SrPd$_{7}$ (Fm-3m) by r2SCAN+D3(BJ)-ATM+SOC => formation energy -0.2 eV per atom
YZr$_{2}$Ni (P4mm) by DFT-r2SCAN => phonon-limited basal-plane resistivity at 300 K 39.20 μΩ cm, ρ$_{ph}$(300 K) along c 70.78 μΩ cm, electron-phonon interaction constant lambda 0.464, electron mean free path λ (300 K) 3.663 nm
HfPt$_{3}$S$_{8}$ (P-3m1) by rev-vdW-DF2 => theoretical band gap E$_{g}$ 0.3 eV
Sr$_{2}$As$_{2}$O$_{2}$Te$_{2}$Se (C2/m) by DFT-PBEsol => bulk modulus K 42 GPa
MoP (P-6m2) by DFT (LDA) => volume 14 Å³/atom [measured: volume = 14.35 Å³/atom (diffraction)]
chalcopyrite copper gallium telluride, +1.5% uniaxial strain along [001] by RS-DDH => theoretical band gap E$_{g}$ 1.0 eV [measured: unstrained CuGaTe2 (I-42d): band gap = 1.24 eV (at about 300 K)]
lutetium tantalate (I4$_{1}$/a), on the lattice of LuVO4 by DFT-r2SCAN => mean nearest-neighbour (NN) spacing 1.925 Å, average nearest-neighbor distance at the 4-coordinate Ta site 1.867 Å
HfTi$_{2}$S$_{5}$Se (P3m1) by DFT-r2SCAN => electronic DOS in a window of about ±0.2 eV centered on the Fermi energy 0.100 states/eV per atom
ScCoIr$_{2}$B$_{2}$ (Cccm), -2% biaxial strain in the (010) plane by DFT-r2SCAN => electronic DOS in a window of about ±0.4 eV centered on the Fermi energy 0.393 states/eV per atom, strain energy E$_{s}$ 14.34 meV per atom, average in-plane stress (σ$_{xx}$ + σ$_{yy}$)/2 (tensile > 0) -9.910 GPa
CuInAu$_{2}$Sn$_{2}$ (R3m) by DFT-r2SCAN => ρλ product along [001] 14.17 10⁻¹⁶ Ω m²
La$_{4}$Al$_{2}$O (I4/mmm) by HSE03 => volume 29 Å³/atom
Cs3AgO2 (Ibam) by r2SCAN+D3(BJ) => average high-frequency dielectric constant 3.689, directionally averaged long-wavelength refractive index 1.921